Calculated properties

Fe2CoNiB2 (Fmm2) by WC => magnetization M 0.62 μB per atom
LiLaVAs2 (Pmmm) by PET-OMat-S (machine-learned potential) => bulk modulus 69 GPa
NaGe5 (No. 113), +2% strain along the [110] axis, no transverse cell relaxation by PBEsol => computed bandgap energy 0.00 eV
Ta2NbTe6 (No. 8), (100)-plane biaxial strain: -0.75% by rev-vdW-DF2 => average DOS within approximately ±0.2 eV of the Fermi level 0.369 states/eV per atom
LaPd2P2 (No. 139) by r2SCAN => cell volume per atom 17.6 Å^3/atom
ordered W0.5Mo0.5O2 (No. 164) by PBE => computed bandgap energy 0.39 eV
D022 hafnium trialuminide (No. 139) by MACE-MPA-0 (machine-learned potential) => E_form -0.39 eV per atom
TiTaO4 (No. 31), (100)-plane biaxial strain: +1% by PBE => average DOS within approximately ±0.4 eV of the Fermi level 0.462 states/eV per atom, DOS spin polarization near EF 37.61 %, maximum local spin moment 0.417 μB, E_strain 2.137 meV/atom, average of the two in-plane principal stresses (tension taken as positive) 3.186 GPa
ordered In0.5Ga0.5S, nanosheet, under an in-plane biaxial strain of +0.5% by PBEsol (remark: doubtful) => CBM depth below vacuum 4.56 eV
ordered W0.25Mo0.75N (No. 10) by AM05 (remark: doubtful: the cells may differ in a second way, such as a distortion that only some of them made, so their differences needn't come from the stated change) => cell volume per atom 9.8 Å^3/atom
2H-silicon, (0001)-plane biaxial strain: +1.2% by spline MEAM (force field) => cell volume per atom 20.4 Å^3/atom [expt.: unstrained Si (Fd-3m): volume 20.02 Å³/atom (300 K, diffraction)]
hcp cadmium (No. 194), under uniaxial strain of +0.75% in the [11-20] direction by PBEsol (remark: without LO-TO splitting) => highest phonon wavenumber at q = 0 (without LO–TO splitting) 118 cm-1
cinnabar mercury telluride, (0001)-plane biaxial strain: +1.5% by PBEsol => unit-cell parameter a 4.579 Å, lattice parameter c 10.02 Å, crystallographic density Dx 8.985 g/cm³, average distance from each atom to its closest neighbor 2.734 Å, shortest bond length from Te to its first coordination sphere 2.734 Å, distance from Te to its farthest first-shell neighbor 2.734 Å [expt.: unstrained HgTe (zincblende, F-43m): density 8.12 g/cm³ (calculated from unit cell)]
CoNiCuAl (No. 216) by MACE-MPA-0 (machine-learned potential) (remark: not the ground state) => VRH shear modulus G 40.32 GPa, Young's modulus E in the Hill approximation 111.8 GPa, C11 169.0 GPa, C12 162.7 GPa, C44 119.5 GPa, polycrystalline Poisson's ratio ν (Hill average) 0.387
Rb3TaNb2O9 (No. 8) by MACE-MPA-0 (machine-learned potential) (remark: doubtful) => lowest q = 0 optical phonon frequency ν_opt (minus sign if imaginary) 82.63 cm-1
GePbCSn (No. 25) by r2SCAN => crystallographic density Dx 7.268 g/cm³, average distance from each atom to its closest neighbor 2.381 Å, unit-cell parameter a 3.805 Å, b 4.149 Å, lattice parameter c 5.942 Å, Pb-site bond length averaged over the 2 nearest neighbours 2.414 Å
Cu3TaAs2I2 (No. 35), 1.5 GPa by PBEsol => lowest q = 0 optical phonon frequency ν_opt (minus sign if imaginary) 53.06 cm-1
Sn4SeSTe2 (No. 123) by r2SCAN+rVV10 => cell volume per atom 28.8 Å^3/atom
rock-salt lead selenide (No. 225), (001)-plane biaxial strain: -0.8% by PW91 => lowest q = 0 optical phonon frequency ν_opt (minus sign if imaginary) 38.40 cm-1
alpha-cristobalite silica (No. 92) by PBEsol => computed smallest direct gap 5.509 eV [expt.: SiO2 (P42/mnm): optical gap 8.75 eV (single crystal, 290 K, optical absorption threshold)]
ordered GeSe0.25Te0.75 (No. 12) by PET-MAD-S 1.6 (machine-learned potential) => VRH shear modulus G 37.24 GPa, Young's modulus E in the Hill approximation 90.15 GPa, polycrystalline Poisson's ratio ν (Hill average) 0.210, vL (polycrystal) 4.078 km s⁻¹, transverse acoustic velocity vT in polycrystalline form 2.470 km s⁻¹, θD from elastic constants 275.8 K
ZrSi2O6 (No. 21) by MACE-MPA-0+D3(BJ) (machine-learned potential) => cell volume per atom 17.3 Å^3/atom
Pb2RuGeO6 (No. 87) by PBEsol => magnetization M 0.20 μB per atom
HfSi2O6 (No. 5), +1.6% (001) biaxial strain, out-of-plane dimension fixed by HSE06@PBE => computed smallest direct gap 6.915 eV